1. W2MoS5Te (Cm), neutral S interstitial, 27-atom cell: PBE0@PBE computed widest gap near the Fermi level 2.164 eV, computed gap between filled and empty levels 2.164 eV
2. spinel ZnGa2O4 (Fd-3m), neutral Ga_Zn, 28-atom simulation cell: PBE computed widest gap near the Fermi level 2.275 eV, computed gap between filled and empty levels 0.000 eV
3. (110)-oriented NiCuO4 surface (Imma), 6.0-Å-thick slab: PBEsol work function 6.7 eV
4. Nb6BiSb (Pm-3), neutral Nb-on-Bi antisite, 32-atom cell, from the pure elements: PET-OMat-S (machine-learned potential) formation energy -0.1 eV
5. Si2CGe (R3m), B substituting for C, 1 in 7: GFN1-xTB (tight binding) density of states within about 0.4 eV of the Fermi level 0.156 states/eV per atom
6. CdI2 (R3m), freestanding sheet, thickness of 2 layers: r2SCAN+rVV10 computed smallest direct gap 2.913 eV [experimental value: CdI2 (P63mc): smallest direct gap 3.8 eV (at an unstated temperature, by optical reflectivity, on a single crystal)]
7. Li4Mg8GaAg3 (Pm-3m): PBE+D3(BJ) (remark: doubtful: it includes the strain energy of another functional's geometry) energy of mixing from LiMg2Ag and LiMg2Ga in the Fm-3m structure -11.09 meV/atom
8. hexagonal GeSb4Te7 (P-3m1), neutral Ge_Sb (site 1 of 2), supercell size: 36 atoms, reference: pure elements: rVV10 formation energy 0.3 eV